| Compound | Symmetry | System | Theory | Remark | Result | experimental value |
|---|---|---|---|---|---|---|
| WPt5 | R32 | - | EAM (force field) | - | Hill shear modulus 43.49 GPa; E_Hill 122.7 GPa; elastic tensor component C11 312.2 GPa; elastic tensor component C12 218.7 GPa; elastic tensor component C13 167.8 GPa; elastic tensor component C33 331.3 GPa | - |
| K4Pt2Se3S | C2 | - | PBEsol | - | Hill shear modulus 16.99 GPa; E_Hill 43.59 GPa; highest Γ-point phonon frequency of the simulation cell 308.9 cm^-1; K2PtSe2–K2PtS2 mixing energy (Immm endmembers as reference) 4.238 meV per atom; Hill-averaged Poisson ratio 0.283; polycrystalline longitudinal sound velocity 3.267 km s⁻¹ | - |
| Cs3Cu3As2 | R-3m | - | PET-OMat-S (machine-learned potential) | - | Hill shear modulus 4.83 GPa; E_Hill 13.37 GPa; elastic tensor component C11 27.95 GPa; elastic tensor component C12 9.86 GPa; elastic tensor component C13 15.91 GPa; elastic tensor component C33 38.85 GPa | - |
| ordered HgSe0.75Te0.25 | R3m | - | PBEsol | - | Hill shear modulus 13.88 GPa; E_Hill 38.00 GPa; elastic tensor component C11 71.80 GPa; elastic tensor component C12 38.81 GPa; elastic tensor component C13 34.19 GPa; elastic tensor component C33 77.85 GPa | - |
| Sc2Zr2Si3GeAs4 | Fmm2 | - | PET-MAD-S 1.6 (machine-learned potential) | - | Hill shear modulus 32.79 GPa; E_Hill 88.09 GPa; highest Γ-point phonon frequency of the simulation cell 278.3 cm^-1; Hill-averaged Poisson ratio 0.343; polycrystalline longitudinal sound velocity 5.018 km s⁻¹; isotropic aggregate V_S 2.453 km s⁻¹ | - |
| zircon-type hafnium silicate | - | - | r²SCAN | - | Hill shear modulus 117.8 GPa; E_Hill 304.2 GPa; elastic tensor component C11 460.8 GPa; elastic tensor component C12 74.09 GPa; elastic tensor component C13 158.6 GPa | Young's modulus 297 GPa (powder, nanoindentation) |
| Ag2HgGeSe4 | I-42m | - | PET-OMAD-S (machine-learned potential) | - | Hill shear modulus 13.08 GPa; E_Hill 36.25 GPa; elastic tensor component C11 61.84 GPa; elastic tensor component C12 48.42 GPa; elastic tensor component C13 47.38 GPa; elastic tensor component C33 64.93 GPa | - |
| scandium(III) telluride | R-3c | - | PBEsol | - | Hill shear modulus 24.50 GPa; E_Hill 63.49 GPa; elastic tensor component C11 76.11 GPa; elastic tensor component C12 32.98 GPa; elastic tensor component C13 41.09 GPa | - |
| SrAlN | P4/nmm | - | MACE-MPA-0 (machine-learned potential) | - | Hill shear modulus 37.28 GPa; E_Hill 93.09 GPa; elastic tensor component C11 99.39 GPa; elastic tensor component C12 39.54 GPa; elastic tensor component C13 36.24 GPa; elastic tensor component C33 136.7 GPa | - |
| InScB2N4 | I-42m | - | PET-OMAD-S (machine-learned potential) | - | Hill shear modulus 80.37 GPa; E_Hill 214.1 GPa; elastic tensor component C11 289.8 GPa; elastic tensor component C12 166.5 GPa; elastic tensor component C13 143.7 GPa; elastic tensor component C33 451.1 GPa | - |
| Ca6S5 | C2/m | - | PBEsol | - | Hill shear modulus 35.60 GPa; E_Hill 86.95 GPa; Hill-averaged Poisson ratio 0.221; polycrystalline longitudinal sound velocity 6.302 km s⁻¹; isotropic aggregate V_S 3.771 km s⁻¹; θ_D^el 429.7 K | - |
| Al2SeSTe | Cc | - | SevenNet-l3i5 (machine-learned potential) | - | Hill shear modulus 14.01 GPa; E_Hill 35.35 GPa; Hill-averaged Poisson ratio 0.262; polycrystalline longitudinal sound velocity 3.557 km s⁻¹; isotropic aggregate V_S 2.021 km s⁻¹; θ_D^el 219.4 K | - |
| Ti3VC2Ge2 | P3m1 | - | MACE-MPA-0 (machine-learned potential) | - | Hill shear modulus 104.0 GPa; E_Hill 259.0 GPa; elastic tensor component C11 310.8 GPa; elastic tensor component C12 102.3 GPa; elastic tensor component C13 107.4 GPa; elastic tensor component C33 273.3 GPa | - |
| Pb2Si3 | C2/m | - | PET-OMat-S (machine-learned potential) | - | Hill shear modulus 24.78 GPa; E_Hill 63.70 GPa; Hill-averaged Poisson ratio 0.285; polycrystalline longitudinal sound velocity 3.715 km s⁻¹; isotropic aggregate V_S 2.036 km s⁻¹; θ_D^el 223.4 K | - |
| ordered Ge0.125Si0.875C | F-43m | - | PET-OMAD-S (machine-learned potential) | - | Hill shear modulus 169.4 GPa; E_Hill 399.9 GPa; elastic tensor component C11 363.1 GPa; elastic tensor component C12 131.1 GPa; elastic tensor component C44 218.3 GPa; Hill-averaged Poisson ratio 0.180 | - |
| FeBi2 | I4/mcm | - | PET-OMat-S (machine-learned potential) | - | Hill shear modulus 17.18 GPa; E_Hill 47.56 GPa; elastic tensor component C11 85.86 GPa; elastic tensor component C12 53.06 GPa; elastic tensor component C13 58.81 GPa; elastic tensor component C33 113.1 GPa | - |
| Zr2W3Al | R-3m | - | SevenNet-0 (machine-learned potential) | - | Hill shear modulus 47.24 GPa; E_Hill 130.8 GPa; elastic tensor component C11 284.3 GPa; elastic tensor component C12 189.1 GPa; elastic tensor component C13 136.2 GPa; elastic tensor component C33 238.2 GPa | - |
| Sc4Rh4Te3S | P-43m | - | PBEsol | - | Hill shear modulus 47.04 GPa; E_Hill 125.2 GPa; highest Γ-point phonon frequency of the simulation cell 266.8 cm^-1; ScRhTe–ScRhS mixing energy (F-43m endmembers as reference) 34.87 meV per atom; Hill-averaged Poisson ratio 0.332; polycrystalline longitudinal sound velocity 5.090 km s⁻¹ | - |
| Hf2GaC | P63/mmc | - | SevenNet-0 (machine-learned potential) | - | Hill shear modulus 50.45 GPa; E_Hill 133.2 GPa; elastic tensor component C11 195.5 GPa; elastic tensor component C12 77.93 GPa; elastic tensor component C13 96.00 GPa; elastic tensor component C33 176.8 GPa | - |
| K2Li2SnTe4 | Fmm2 | - | MACE-MPA-0+D3(BJ) (machine-learned potential) | - | Hill shear modulus 12.26 GPa; E_Hill 30.75 GPa; Hill-averaged Poisson ratio 0.254; polycrystalline longitudinal sound velocity 2.937 km s⁻¹; isotropic aggregate V_S 1.686 km s⁻¹; θ_D^el 177.8 K | - |
| CoCu7 | Fm-3m | - | PET-OMat-S (machine-learned potential) | not the ground state | Hill shear modulus 52.74 GPa; E_Hill 141.3 GPa; elastic tensor component C11 182.5 GPa; elastic tensor component C12 129.2 GPa; elastic tensor component C44 83.09 GPa; Hill-averaged Poisson ratio 0.340 | - |
| ordered Ba1.5Ca0.5Mg | P4/mmm | - | PET-OMAD-S (machine-learned potential) | - | Hill shear modulus 8.67 GPa; E_Hill 21.61 GPa; elastic tensor component C11 23.85 GPa; elastic tensor component C12 9.00 GPa; elastic tensor component C13 11.82 GPa; elastic tensor component C33 15.98 GPa | - |
| TiAuZnAl | Pmmm | - | PET-OMAD-S (machine-learned potential) | - | Hill shear modulus 51.76 GPa; E_Hill 136.2 GPa; Hill-averaged Poisson ratio 0.315; polycrystalline longitudinal sound velocity 4.587 km s⁻¹; isotropic aggregate V_S 2.382 km s⁻¹; θ_D^el 319.4 K | - |
| ordered In0.8Ga0.2N | R-3m | - | PET-MAD-S 1.6 (machine-learned potential) | - | Hill shear modulus 89.89 GPa; E_Hill 233.9 GPa; elastic tensor component C11 330.4 GPa; elastic tensor component C12 157.8 GPa; elastic tensor component C13 98.34 GPa; elastic tensor component C33 391.0 GPa | - |
| VNi2Al2Ga | I4/mmm | - | PET-OMat-S (machine-learned potential) | - | Hill shear modulus 65.91 GPa; E_Hill 172.7 GPa; highest Γ-point phonon frequency of the simulation cell 369.5 cm^-1; VNi2Al3–VNi2Ga3 mixing energy (P4/mmm endmembers as reference) -18.26 meV per atom; Hill-averaged Poisson ratio 0.310; polycrystalline longitudinal sound velocity 6.157 km s⁻¹ | - |
| CaAuZn2Si | I4mm | - | MACE-MPA-0 (machine-learned potential) | - | Hill shear modulus 30.51 GPa; E_Hill 80.07 GPa; elastic tensor component C11 103.7 GPa; elastic tensor component C12 37.41 GPa; elastic tensor component C13 61.18 GPa; elastic tensor component C33 129.2 GPa | - |
| Cs2Rb2TlBr5 | C2 | - | MACE-MPA-0 (machine-learned potential) | - | Hill shear modulus 5.79 GPa; E_Hill 14.81 GPa; highest Γ-point phonon frequency of the simulation cell 90.09 cm^-1; Cs4TlBr5–Rb4TlBr5 mixing energy (I4 endmembers as reference) 4.297 meV per atom; Hill-averaged Poisson ratio 0.279; polycrystalline longitudinal sound velocity 2.219 km s⁻¹ | - |
| gold(I) sulfide | Pn-3m | under 2 GPa | PBEsol | - | Hill shear modulus 1.32 GPa; E_Hill 3.94 GPa; elastic tensor component C11 93.82 GPa; elastic tensor component C12 91.26 GPa; elastic tensor component C44 1.35 GPa | - |
| ordered Mg0.75Hg0.25O | Pmmm | - | PBEsol | - | Hill shear modulus 64.80 GPa; E_Hill 169.9 GPa; Hill-averaged Poisson ratio 0.311; polycrystalline longitudinal sound velocity 6.047 km s⁻¹; isotropic aggregate V_S 3.168 km s⁻¹; θ_D^el 476.5 K | - |
| W3Mo2Ru | P4/mmm | - | PET-OMAD-S (machine-learned potential) | - | Hill shear modulus 90.35 GPa; E_Hill 245.5 GPa; elastic tensor component C11 389.2 GPa; elastic tensor component C12 250.2 GPa; elastic tensor component C13 230.3 GPa; elastic tensor component C33 403.5 GPa | - |
| monoclinic nickel diphosphide | C2/c | - | r²SCAN | - | Hill shear modulus 76.69 GPa; E_Hill 189.8 GPa; Hill-averaged Poisson ratio 0.238; polycrystalline longitudinal sound velocity 6.990 km s⁻¹; isotropic aggregate V_S 4.100 km s⁻¹ | - |
| YGa2Cu3O6 | C2/m | - | MACE-MPA-0 (machine-learned potential) | - | Hill shear modulus 46.06 GPa; E_Hill 123.3 GPa; highest Γ-point phonon frequency of the simulation cell 649.4 cm^-1; YCuO2–GaCuO2 mixing energy (R-3m endmembers as reference) 51.85 meV per atom; Hill-averaged Poisson ratio 0.338; polycrystalline longitudinal sound velocity 5.817 km s⁻¹ | - |